Calculated properties

Zr2Sn2S7Se [No. 6], nanosheet, 1 ML by HSE06+D3 => calculated energy gap 1.2 eV
yttrium iridium phosphide (YIr2P2) [No. 129], (100) face, d_slab = 8.2 Å by HISS (remark: doubtful: it includes the strain energy of another functional's geometry) => E_surf 1.4 J/m²
ordered Sn0.125Ge0.625Si0.25 [No. 6], V_{Si}^{0} center (site 2 of 2), vs. pure elements, 32 atoms/cell by DFT-HSE06 (remark: doubtful: it includes the strain energy of another functional's geometry) => defect formation enthalpy ΔH_f 2.2 eV
YCuS2 [P21/c], neutral H interstitial, 32-atom cell by r2SCAN+rVV10 => net spin magnetization integrated over the cell 1 Bohr magnetons, maximum spin magnetic moment on a single atom 0.183 Bohr magnetons
CuSiO3 [No. 51], Ge_{Cu} center, 1 of 6 replaced by HSE06+D3(BJ) (remark: not the ground state; doubtful) => calculated maximum bandgap in the neighbourhood of the Fermi energy 3.225 eV [measured: undoped CuSiO3 (dehydrated dioptase, R-3): band gap 3.52 eV (powder, 300 K, UV-VIS reflectance)]
LaCo2GeN [No. 63] by DFT-PBEsol => atomic volume 14 A^3/atom
ZrNb2MoS8 [Pmm2] by PBEsol+DMFT => largest lasting magnetic moment of any d shell in the paramagnetic regime 0.341 Bohr magnetons, largest instantaneous d-electron local moment 1.761 Bohr magnetons, m*/m_band 1.168
chromium silicide (CrSi) [No. 129], (100) face, d_slab = 10.5 Å by r2SCAN+SOC (remark: doubtful) => calculated energy gap 0.0 eV [measured: bulk CrSi (P213): band gap 0 eV (metallic, no gap)]
indium aluminum phosphide (In2AlP3) [No. 8], (010) face, d_slab = 18.3 Å by TASK => ionization potential (IP) 5.6 eV
intermetallic SrRhNiGa2(100) surface [No. 119], d_slab = 6.2 Å by DFT-r2SCAN => mean distance to the closest neighbouring atom 2.544 Å, geometric slab thickness excluding atomic radii 4.386 Å, minimum atomic pair distance r_min 2.324 Å
intermetallic Nb3Ir4Zn(110) surface [No. 123], d_slab = 6.1 Å by HSE12 (remark: doubtful: it includes the strain energy of another functional's geometry) => E_surf 2.8 J/m²
strontium phosphide (Sr2P) [No. 227], (001) face, d_slab = 12.5 Å by DFT-r2SCAN => mean distance to the closest neighbouring atom 2.981 Å, geometric slab thickness excluding atomic radii 9.579 Å, minimum atomic pair distance r_min 2.932 Å
intermetallic Au3Zn13 [No. 38], N_{i}^{0} center, supercell of 32 atoms, under zinc-rich conditions by DFT-r2SCAN (remark: doubtful) => defect formation enthalpy ΔH_f 0.9 eV
ZrOTe [P4/nmm] by DFT (LDA) (remark: doubtful: it includes the strain energy of another functional's geometry) => formation energy -2.4 eV atom⁻¹
indium bismuth telluride (In3BiTe4) [No. 139], (100) face, d_slab = 12.5 Å by DFT (LDA) (remark: doubtful: it includes the strain energy of another functional's geometry) => E_surf 0.4 J/m²
cesium ruthenium oxide (Cs4RuO4) [No. 87], (100) face, d_slab = 8.5 Å by DFT-HSE06 (remark: not the ground state) => E_vac − E_CBM 1.0 eV